* SnMg$_{2}$SiO$_{6}$ (R3): rigid-ion Morse (force field) arithmetic mean of the Voigt and Reuss shear moduli 74.28 GPa, VRH Young's modulus 193.5 GPa, second-order elastic constant C$_{11}$ 328.5 GPa, second-order elastic constant C$_{12}$ 140.4 GPa, second-order elastic constant C$_{13}$ 76.66 GPa, second-order elastic constant C$_{33}$ 252.6 GPa
* Mg$_{9}$Co$_{2}$K (P6/mmm): MACE-MPA-0 (machine-learned potential) arithmetic mean of the Voigt and Reuss shear moduli 12.25 GPa, VRH Young's modulus 31.47 GPa, second-order elastic constant C$_{11}$ 47.56 GPa, second-order elastic constant C$_{12}$ 14.42 GPa, second-order elastic constant C$_{13}$ 23.40 GPa, second-order elastic constant C$_{33}$ 22.20 GPa
* Cu$_{2}$MnLa (P4/mmm): PET-OMat-S (machine-learned potential) (remark: not the ground state) arithmetic mean of the Voigt and Reuss shear moduli 22.93 GPa, VRH Young's modulus 61.78 GPa, second-order elastic constant C$_{11}$ 72.88 GPa, second-order elastic constant C$_{12}$ 60.14 GPa, second-order elastic constant C$_{13}$ 58.31 GPa, second-order elastic constant C$_{33}$ 125.1 GPa
* Al$_{2}$Ga$_{2}$NSb$_{3}$ (P$\bar{4}$m2): MACE-MPA-0 (machine-learned potential) (remark: doubtful: it relaxed to a cell whose proportions differ from the given one's by over 8%) arithmetic mean of the Voigt and Reuss shear moduli 15.65 GPa, VRH Young's modulus 42.94 GPa, second-order elastic constant C$_{11}$ 61.40 GPa, second-order elastic constant C$_{12}$ 45.46 GPa, second-order elastic constant C$_{13}$ 53.29 GPa, second-order elastic constant C$_{33}$ 100.9 GPa
* MnPtCo2Ni4 (Pmm2): PET-OMat-S (machine-learned potential) arithmetic mean of the Voigt and Reuss shear moduli 84.93 GPa, VRH Young's modulus 218.4 GPa, ν$_{H}$ 0.286, speed of sound (longitudinal, polycrystalline) 5.146 km/s, transverse wave speed c$_{T}$ in a polycrystalline solid 2.817 km/s, Debye temperature Θ$_{D}$ from the average sound velocity 412.1 K
* wurtzite Si$_{0.5}$Ge$_{0.5}$: DFT (PBEsol) arithmetic mean of the Voigt and Reuss shear moduli 55.93 GPa, VRH Young's modulus 136.7 GPa, second-order elastic constant C$_{11}$ 166.3 GPa, second-order elastic constant C$_{12}$ 46.58 GPa, second-order elastic constant C$_{13}$ 30.58 GPa
* Ni$_{2}$PtCo (R3m): EAM (force field) arithmetic mean of the Voigt and Reuss shear moduli 60.88 GPa, VRH Young's modulus 164.1 GPa, second-order elastic constant C$_{11}$ 279.0 GPa, second-order elastic constant C$_{12}$ 142.2 GPa, second-order elastic constant C$_{13}$ 121.0 GPa, second-order elastic constant C$_{33}$ 290.7 GPa
* Al2PAs (R3m): GFN1-xTB (tight binding) arithmetic mean of the Voigt and Reuss shear moduli 33.57 GPa, VRH Young's modulus 86.61 GPa, energy relative to the P3m1 phase -13.48 meV per atom
* hexagonal indium(III) nitride: GFN1-xTB (tight binding) arithmetic mean of the Voigt and Reuss shear moduli 28.55 GPa, VRH Young's modulus 76.20 GPa, second-order elastic constant C$_{11}$ 118.8 GPa, second-order elastic constant C$_{12}$ 56.96 GPa, second-order elastic constant C$_{13}$ 52.32 GPa, second-order elastic constant C$_{33}$ 130.8 GPa; vs expt.: C12 = 104 GPa (298 K); InN (P63mc): C11 = 225 GPa (film, grazing-incidence inelastic x-ray scattering), C13 = 108 GPa (film, grazing-incidence inelastic x-ray scattering), C33 = 265 GPa (film, grazing-incidence inelastic x-ray scattering)
* magnesium silicon nitride (R3m), cell parameters taken from MgGeN$_{2}$: PBE+D3(BJ) arithmetic mean of the Voigt and Reuss shear moduli 63.83 GPa, VRH Young's modulus 154.6 GPa, second-order elastic constant C$_{11}$ 187.9 GPa, second-order elastic constant C$_{12}$ 62.10 GPa, second-order elastic constant C$_{13}$ 16.80 GPa; vs expt.: unstrained MgSiN2 (Pna21): shear modulus = 113 GPa (powder), Young's modulus = 281 GPa (powder)
* NaAsSe$_{2}$ (R$\bar{3}$m): PBE+D3(BJ) arithmetic mean of the Voigt and Reuss shear moduli 29.89 GPa, VRH Young's modulus 74.01 GPa, second-order elastic constant C$_{11}$ 99.52 GPa, second-order elastic constant C$_{12}$ 23.22 GPa, second-order elastic constant C$_{13}$ 28.34 GPa
* Cu$_{2}$AgNi (P2/m): PET-OMat-S (machine-learned potential) arithmetic mean of the Voigt and Reuss shear moduli 49.17 GPa, VRH Young's modulus 132.2 GPa, ν$_{H}$ 0.344, speed of sound (longitudinal, polycrystalline) 4.705 km/s, transverse wave speed c$_{T}$ in a polycrystalline solid 2.292 km/s, Debye temperature Θ$_{D}$ from the average sound velocity 325.8 K